Simulation summary

compound & symmetry & case & expt. & functional & remark & result \\
\hline
LiCu2Mn6Te9 & Pmmn & - & - & r2SCAN & - & mass density 5.22 g/cm³; energy above the lowest-energy combination of other phases 65 meV/atom; atomisation energy per atom 3.19 eV per atom; DOS at the Fermi level 0.35 per eV per atom \\
Zn$_3$Sn$_4$O$_7$ & Cmc2$_1$, orthorhombic & - & - & HSE06 & - & computed E$_g$ (direct) 2.98 eV; computed energy gap including spin-orbit interaction 2.97 eV; mass density 5.41 g/cm³; energy above the lowest-energy combination of other phases 46 meV/atom \\
Zn$_2$Hf(CN$_2$)N$_2$ & P-3m1, trigonal & - & - & r2SCAN & - & ΔE$_f$ -0.56 eV per atom \\
MgZnO$_2$ & P3m1, trigonal & - & - & PBEsol & - & magnetization M 0.00 Bohr magnetons per atom \\
(01-1)-oriented BaSr$_3$W$_4$O$_4$N$_8$ surface & P1, triclinic & - & - & r2SCAN & may be polar & surface energy 2.04 J/m² \\
(001)-oriented zirconium tritelluride surface & Cmcm, orthorhombic & - & - & r2SCAN+D4 & - & surface energy 0.12 J/m² \\
(101)-oriented argentic oxide surface & P4$_2$/mmc, tetragonal & - & - & r2SCAN & - & surface energy 0.57 J/m² \\
Sn$_3$TeSe$_2$ & Pnma, orthorhombic & temperature: 600, bands: hse06, carriers: electrons, doping: 19 & - & strained cells' levels (r2SCAN, without spin-orbit coupling) & - & electron deformation potential 2.9 eV \\
Cu$_2$Ga$_4$Bi & I4/mmm, tetragonal & - & - & PBEsol & - & ΔE$_f$ -0.03 eV per atom \\
Tl$_7$Bi$_5$ & Cm, monoclinic & - & - & r2SCAN+rVV10 & - & ΔE$_f$ 0.02 eV per atom \\
(010)-oriented Mg$_3$TeSe$_2$ surface & Cc, monoclinic & - & - & r2SCAN+rVV10 & - & surface energy 0.54 J/m² \\
Sr$_3$YO$_4$ & Pm-3m, cubic & - & - & r2SCAN & - & ΔE$_f$ -2.91 eV per atom \\
NaCoPtO$_4$ & Pnma, orthorhombic & - & - & r2SCAN & - & computed band gap E$_g$ 0.72 eV \\
alpha-SnSe & Pnma & (111) surface & - & r2SCAN+rVV10 & - & surface energy 0.41 J/m² \\
MgTiVN3 & P63mc & - & - & r2SCAN & - & ΔE$_f$ -1.47 eV per atom \\
monoclinic barium bismuth oxide & C2/m, monoclinic & - & - & HSE06 & - & computed E$_g$ (direct) 1.77 eV \\
CsRbCd$_2$Al$_2$Te$_6$ & C2/c, monoclinic & - & - & r2SCAN & - & mass density 4.59 g/cm³; energy above the lowest-energy combination of other phases 8 meV/atom; atomisation energy per atom 2.88 eV per atom \\
Na4UO5 & I4/m & - & - & r2SCAN+rVV10 & - & modulus of rigidity 44 GPa; Young's modulus 107 GPa \\
BaRe$_3$N$_6$ & P-62m, hexagonal & - & - & r2SCAN & - & mass density 9.17 g/cm³; energy above the lowest-energy combination of other phases -73 meV/atom; atomisation energy per atom 5.74 eV per atom; DOS at the Fermi level 0.12 per eV per atom \\
KC4 & Immm & - & - & r2SCAN+rVV10 & - & r2SCAN full-QHA average linear CTE at 300 K 19.0 ×10⁻⁶ K⁻¹; percentage of the positive CTE contribution offset by negative-Grüneisen modes at 300 K (r2SCAN) 1 %; E·⟨α$_L$⟩² (⟨α$_L$⟩ from vdW-corrected r2SCAN at T = 300 K) 31.4 J/(m³ K²) \\
chalcopyrite magnesium silicon nitride & I-42d, tetragonal & - & MgSiN2 (Pna21): smallest direct gap 6.35 eV (film, optical transmittance) & HSE06 & - & computed E$_g$ (direct) 4.96 eV \\
Ti$_2$VB$_3$ & Cmcm, orthorhombic & - & - & r2SCAN & - & line resistivity at 8 nm linewidth and 300 K (square cross-section, r2SCAN) 14.0 μΩ·cm \\
NiIr$_3$Ge$_4$ & Pm, monoclinic & - & - & r2SCAN & - & blueshift of the highest-frequency Raman-active mode under 1% linear compression 12.1 cm⁻¹ \\
FeNi & I41/amd & - & FeNi (alloy, Fm-3m): saturation moment per atom 1.64 μB (magnetic induction) & r2SCAN & - & magnetization M 1.84 Bohr magnetons per atom \\
WMoO6 & P-1 & - & - & r2SCAN+U & - & modulus of rigidity 46 GPa; Young's modulus 98 GPa \\
zinc metasilicate & P2$_1$, monoclinic & - & - & HSE06 & - & computed E$_g$ (direct) 5.52 eV \\
(0001)-oriented Li$_5$Cu$_2$Si$_2$ surface & P-3m1, trigonal & - & - & r2SCAN & - & surface energy 0.43 J/m² \\
Al3BS6 & Pmn21 & - & - & r2SCAN & - & magnetization M 0.00 Bohr magnetons per atom \\
Ba$_3$ScGe & P4/nmm, tetragonal & - & - & r2SCAN & - & mass density 4.07 g/cm³; atomisation energy per atom 3.23 eV per atom; DOS at the Fermi level 0.65 per eV per atom \\
Pd$_5$Ag$_2$Au$_5$ & P-4m2, tetragonal & compare: elements & - & RPBE & - & bandgap computed using the RPBE functional 0.00 eV \\
MgAl$_2$Se$_4$ & I-42m, tetragonal & bands: hse06, direction: fastest, kelvin: 300, field: 100, length: 50 & - & ensemble Monte Carlo (on r2SCAN's valleys corrected by HSE06) & - & MC-simulated electron mobility μ$_n$ along the applied field 500 cm²/(V s) \\
TiMn3As4 & P63/mmc & - & - & r2SCAN & - & bulk elastic modulus 70 GPa \\